formula & space group & case & functional & remark & result & observed \\
\hline
wurtzite Si0.5Ge0.5(10-10) & - & 10.1 Å film, hydrogen-capped & GGA-PBEsol & - & ionization energy 4.38 eV & - \\
CdHgZn2Se2S2 & Pm, monoclinic & In substituting for Hg, 1 in 4 & GGA-PBEsol & - & lattice constant a 7.012 Å; lattice constant b 4.045 Å; lattice constant c 7.089 Å; mean distance from the doped site to its 4 nearest neighbours 2.580 Å; change in volume per atom 0.876 % & - \\
niobium tungsten molybdenum sulfide NbWMoS6 & Cm, monoclinic & freestanding sheet, 2 layers & GGA-PBEsol & - & work function 5.94 eV & - \\
Nb2SC(010) & Imm2, orthorhombic & 4.8 Å film & GGA-PBE & - & surface energy 2.27 J/m2 & - \\
BaSrTiHfO6 & I-4, tetragonal & - & GGA-PBEsol & - & density 6.979 g/cm³; mean distance to the nearest neighbour 2.130 Å; lattice constant a 5.681 Å; lattice constant c 8.071 Å; mean distance from Sr to its 12 nearest neighbours 2.846 Å; mean distance from Ba to its 12 nearest neighbours 2.848 Å & - \\
ordered AlP0.5As0.5(11-20) & P3m1, trigonal & 7.9 Å film & GGA-PBE & - & electron affinity 3.84 eV & - \\
ε-GaTe & - & freestanding sheet, 3 layers & r2SCAN+rVV10 & - & calculated smallest direct gap 1.326 eV & GaTe (P63/mmc): smallest direct gap 1.45 eV (film, optical transmission) \\
2H-TaS2 & P6_3/mmc, hexagonal & Se substituting for S, 1 in 16 & SevenNet-0 (machine-learned potential) & doubtful: it includes the strain energy of another functional's geometry & substitution energy 0.34 eV & - \\
chalcopyrite ZnGeP2 & I-42d & (110) surface, 3.8 Å film & GGA-PBE & - & calculated band gap 1.31 eV & bulk ZnGeP2 (I-42d): band gap 2.0 eV (single crystal, absorption edge and electroreflectance) \\
InSbTe3 & - & As substituting for Te (next to 3 In and 3 Sb) in a sheet, 1 in 12 & r2SCAN meta-GGA & - & calculated gap between filled and empty levels 0.000 eV & - \\
Bi3SbTe6 & - & neutral Te vacancy (site 5 of 6) in a sheet, 20-atom cell, from the pure elements & rSCAN & doubtful: it includes the strain energy of another functional's geometry & formation energy 1.54 eV & - \\
calcium boride CaB6 & Pm-3m, cubic & (110) surface, 5.8 Å film & MACE-MPA-0 (machine-learned potential) & - & surface energy 2.41 J/m2 & - \\
NiSi & Pmmn & (110) surface, 4.4 Å film & GGA-PBEsol & - & calculated band gap 0.00 eV & bulk NiSi (Pnma): band gap 0 eV (a metal, no gap) \\
intermetallic Re2Al & I4/mmm, tetragonal & Mn substituting for Re, 1 in 18 & DFT-LDA & doubtful: it includes the strain energy of another functional's geometry & substitution energy 0.21 eV & - \\
ordered Ge0.5Si0.5O2 & Cmmm, orthorhombic & - & HSE06@PBE & - & calculated widest gap near the Fermi level 5.070 eV; calculated gap between filled and empty levels 5.070 eV & - \\
Sc2InGaO6 & Cm & N substituting for O (next to 1 Ga), 1 in 18 & SevenNet-l3i5 (machine-learned potential) & - & substitution energy 4.87 eV & - \\
tetragonal perovskite SrSnO3 & - & - & RPBE & - & calculated band gap 2.00 eV & SrSnO3 (Pnma): optical gap 3.88 eV (298 K, direct allowed transition, undoped, UV-visible absorption) \\
nickel ruthenium silicide Ni3RuSi8 & Pm-3m, cubic & - & GGA-PBEsol & - & density 5.170 g/cm³; mean distance to the nearest neighbour 2.347 Å; lattice constant a 5.442 Å; mean distance from Ni to its 8 nearest neighbours 2.343 Å; mean distance from Ru to its 8 nearest neighbours 2.400 Å & - \\
intermetallic InBi(11-20) & P6_3/mmc, hexagonal & 6.5 Å film & r2SCAN meta-GGA & - & density of states within about 0.4 eV of the Fermi level 0.550 states/eV per atom & - \\
Bi3SbSeTe5(010) & Cm, monoclinic & 8.6 Å film & LAK & - & electron affinity 4.16 eV & - \\
Sn2CGe(11-20) & P3m1, trigonal & 5.9 Å film & GGA-PBEsol & doubtful & work function 4.15 eV & - \\
CuPt-type In0.5Ga0.5As(11-20) & - & 4.2 Å film & HSEsol & - & ionization energy 5.66 eV & - \\
hcp Re & P63/mmc & - & GGA-PBEsol & - & density of states within about 0.4 eV of the Fermi level 0.827 states/eV per atom & - \\
indium selenide InSe & Pnnm, orthorhombic & (010) surface, 16.6 Å film & PET-OMat-S (machine-learned potential) & - & surface energy 0.54 J/m2 & - \\
Bi2Sb4Se6Te3 & - & freestanding sheet & GGA-PBEsol & - & electron affinity 4.73 eV & - \\
Li4Cd2PbSn & R-3m & neutral Sn vacancy, 32-atom cell, from the pure elements & PET-OMAD-S (machine-learned potential) & - & formation energy 1.10 eV & - \\
ordered Zr0.25Ti0.75N & C2/m, monoclinic & - & PET-OMat-S (machine-learned potential) & - & volume 10.3 Å³/atom & - \\
intermetallic CoFe(010) & P2_1/m, monoclinic & 5.9 Å film & AM05 & - & density of states within about 0.2 eV of the Fermi level 0.980 states/eV per atom; spin polarisation near the Fermi level -66.70 %; largest spin moment on one atom 2.780 μB & - \\
MgCN2 & R-3m, rhombohedral & neutral O at an interstitial site, 32-atom cell & HSE06@PBE & - & calculated widest gap near the Fermi level 4.443 eV; calculated gap between filled and empty levels 4.443 eV & - \\
sodium zinc oxide Na2Zn2O3 & P4_32_12, tetragonal & - & HSE06@PBE & - & calculated widest gap near the Fermi level 3.016 eV; calculated gap between filled and empty levels 3.016 eV & - \\
VTiCN & R3m & (11-20) surface, 5.8 Å film & vdW-DF2 & - & work function 3.88 eV & - \\
GaAlNAs(11-20) & P3m1, trigonal & 7.2 Å film & SevenNet-l3i5 (machine-learned potential) & - & surface energy 0.14 J/m2 & - \\